Computed values

According to r²SCAN+D4, cotunnite-type PbBr2 (Pnma) has an a-axis length of 8.069 angstrom, a lattice constant b of 4.732 angstrom and a c of 9.670 angstrom. In experiments on it, a = 8.068, b = 4.767, c = 9.466 Å (diffraction, on the paper's own axes).
According to r²SCAN+rVV10, La₅Si₃ (I4/mcm, #140) has an a-axis length of 8.011 angstrom and a c of 13.914 angstrom. Experiment gives it a = 7.95 Å.
At the r²SCAN+D4 level, SbSBr (antimony sulfobromide) (Pnma, #62) shows an a-axis length of 8.392 angstrom, a lattice constant b of 3.953 angstrom and a c of 9.833 angstrom. Experimentally, it has a = 8.26, b = 3.97, c = 9.79 Å (diffraction, on the paper's own axes).
According to AM05, LiGdF₄ (lithium gadolinium fluoride) (I4₁/a, #88) has an a-axis length of 5.245 angstrom and a c of 10.923 angstrom.
At the vdW-DF-cx level, K3SmGa3B12S12I (P6322) shows an a-axis length of 12.885 angstrom and a c of 9.243 angstrom. As measured, it has a = 12.921, c = 9.318 Å (293 K, diffraction).
At the r²SCAN0 level, B2 IrAl (Pm-3m) shows an a-axis length of 2.971 angstrom. In experiments on it, a = 2.983 Å (CsCl type).
At the HSE06 level, Pt₃Ta (P2₁/m, #11) shows an a-axis length of 4.887 angstrom, a lattice constant b of 5.524 angstrom, a c of 9.305 angstrom and a beta of 100.65 °.
According to AM05, AlTiNi₂ (Fm-3m, #225) has an a-axis length of 5.825 angstrom. When it is measured, a = 5.85 Å (L2_1 (Heusler)).